Calculated properties

monoclinic NiCo3Si8 (C2/m)
functional: GFN1-xTB (tight binding)
cell volume per atom: 14 Å³ per atom

Mg2ZnCdO4 (P-4m2), -2% uniaxial strain along [110]
functional: PBE+D3
remark: doubtful
hole effective mass (harmonic mean over directions): 0.715 m_0

orthorhombic Ni3As2O8 (Cmce)
functional: r2SCAN meta-GGA
highest spin moment of any atom: 1.690 μ_B

hexagonal Ru3LaSi2 (P6/mmm)
functional: DFT (PBE)
lattice parameter a: 5.689 angstrom
unit-cell parameter c: 3.610 angstrom
density ρ: 8.177 g/cm³
mean nearest-neighbour (NN) spacing: 2.581 angstrom
minimum first-shell distance around Si: 2.440 angstrom
distance from silicon to the furthest atom in its first coordination sphere: 2.440 angstrom
measured: a = 5.676, c = 3.558 Å (powder XRD at room temperature)

rhombohedral ordered Sc0.5In0.5N (R-3m), (10-10) biaxial strain, ε = +2%
functional: DFT (PBEsol)
remark: doubtful
elastic strain energy: 10.91 meV/atom

rhombohedral ordered RuGe0.25Si0.75 (R3), under biaxial strain of +3.6% in the (11-20) plane, other dimensions fixed
functional: PET-MAD-S 1.6+D3(BJ) (machine-learned potential)
remark: without LO-TO splitting
top zone-centre optical mode: 392 cm⁻¹

triclinic ordered ZrBr2.5Cl1.5 (P1), (010) biaxial strain, ε = +1.2%
functional: PBE+D3(BJ)
cell volume per atom: 31 Å³ per atom

MgCd3Te4 (Cm), Cm order with 46% unlike pairs
functional: DFT-LDA
remark: doubtful: it includes the strain energy of another functional's geometry
relative energy vs. Pm ordering: 0.093 meV/atom

Si-II, ε_[110] = -1.2%, uniaxial
functional: r2SCAN meta-GGA
remark: without LO-TO splitting
top zone-centre optical mode: 337 cm⁻¹
measured: unstrained Si (Fd-3m): highest zone-centre phonon 520 cm⁻¹ (Raman scattering)

rhombohedral GaInSc2O6 (R3), (10-10) biaxial strain, ε = -1.5%
functional: DFT (PBE)
elastic strain energy: 4.539 meV/atom
half-trace of the in-plane stress tensor (compression negative): -3.993 GPa

orthorhombic B2Al3P2As3 (Imm2)
functional: PET-MAD-S 1.6 (machine-learned potential)
bulk modulus K: 91 GPa

HfPtSSe3, sheet
functional: DFT (PBEsol)
remark: doubtful
ionization energy: 5.4 eV

BaSrScTaO6 (P4/nmm)
functional: DFT (PBE)
remark: doubtful
hole effective mass (harmonic mean over directions): 1.281 m_0

NiO (P4/nmm)
functional: rev-vdW-DF2
density of states within about 0.4 eV of the Fermi energy: 0.864 states/eV per atom

rhombohedral Al2Ti4HfN7 (R3m)
functional: MACE-MPA-0 (machine-learned potential)
remark: without LO-TO splitting
top zone-centre optical mode: 705 cm⁻¹

tetragonal Pt3Co2Si10 (I4/mmm), (001) biaxial strain, ε = -2.4%
functional: r2SCAN meta-GGA
lattice parameter a: 3.767 angstrom
unit-cell parameter c: 29.98 angstrom
density ρ: 7.681 g/cm³
mean nearest-neighbour (NN) spacing: 2.360 angstrom
minimum first-shell distance around Si: 2.293 angstrom
distance from silicon to the furthest atom in its first coordination sphere: 2.664 angstrom

L21 Ni2MnGe, ε_[001] = +3%, uniaxial
functional: r2SCAN meta-GGA
density of states within about 0.2 eV of the Fermi energy: 0.540 states/eV per atom
average band velocity magnitude at E_F: 4.878 10⁵ m/s
spin polarization ratio near the Fermi energy: -24.24 %
highest spin moment of any atom: 3.710 μ_B

MgIn2HfO6 (P-3m1), +2.25% uniaxial strain along [11-20]
functional: PET-MAD-S 1.6 (machine-learned potential)
elastic strain energy: 2.679 meV/atom
uniaxial stress σ (positive in tension): 2.999 GPa

tetragonal Ga2Pt8Te (P4/mmm)
functional: DFT (PBEsol)
cell volume per atom: 16 Å³ per atom

Mo2Pt4NiSi5 (Pm)
functional: r2SCAN meta-GGA
cell volume per atom: 15 Å³ per atom

β-HgS, keeping the CdS lattice
functional: DFT (PBEsol)
mean nearest-neighbour (NN) spacing: 2.526 angstrom
average of the 4 shortest interatomic distances from the Hg site: 2.526 angstrom

Zn3Se2Te (P3m1)
functional: PBE0@PBE
theoretical direct gap E_g,dir: 2.137 eV

tetragonal GeSi5 (I-4m2)
functional: SevenNet-0 (machine-learned potential)
remark: without LO-TO splitting
top zone-centre optical mode: 399 cm⁻¹

tetragonal Sn2Ba3 (P43212), ε_[001] = -0.5%, uniaxial
functional: PBE+D3(BJ)
remark: doubtful: the k-points may have missed a band edge, or a crossing of bands
CBM effective mass: 1.33 m_0

monoclinic ordered Sn0.875Ge0.125 (Cm)
functional: DFT (PBE)
cell volume per atom: 35 Å³ per atom

tetragonal AgHfGe (I4/mmm)
functional: DFT (PBEsol)
E_f: -0.4 eV/atom

trigonal Zn3CdS2Se2 (P3m1)
functional: DFT (PBE)
lattice parameter a: 4.015 angstrom
unit-cell parameter c: 13.32 angstrom
density ρ: 4.740 g/cm³
mean nearest-neighbour (NN) spacing: 2.441 angstrom
minimum first-shell distance around Cd: 2.548 angstrom
distance from cadmium to the furthest atom in its first coordination sphere: 2.602 angstrom

trigonal GaScYN3 (P3m1), (0001) biaxial strain, ε = +1.5%
functional: DFT (PBE)
lattice parameter a: 3.317 angstrom
unit-cell parameter c: 7.721 angstrom
density ρ: 5.544 g/cm³
mean nearest-neighbour (NN) spacing: 2.283 angstrom
minimum first-shell distance around Sc: 2.262 angstrom
distance from scandium to the furthest atom in its first coordination sphere: 2.328 angstrom

orthorhombic ReMoS2Te2 (Imm2), under biaxial strain of +3% in the (001) plane, other dimensions fixed
functional: DFT (PBE)
remark: doubtful
density of states within about 0.4 eV of the Fermi energy: 0.435 states/eV per atom

tetragonal ordered AuCl0.8Br0.2 (I4/mmm)
functional: PBE+D3(BJ)
remark: doubtful: it includes the strain energy of another functional's geometry
E_f: 0.1 eV/atom

monoclinic Sn2Ge2SeS2Te (Pm)
functional: rev-vdW-DF2
hole effective mass (harmonic mean over directions): 0.426 m_0

monoclinic As3SbSeTe5 (Cm)
functional: PET-OMAD-S (machine-learned potential)
VRH shear modulus G: 19.18 GPa
Young's modulus (Voigt–Reuss–Hill average): 49.41 GPa
ν (Hill average): 0.288
isotropic aggregate V_P: 3.150 km/s
polycrystalline transverse sound velocity: 1.719 km/s
Debye temperature from elastic constants: 189.8 K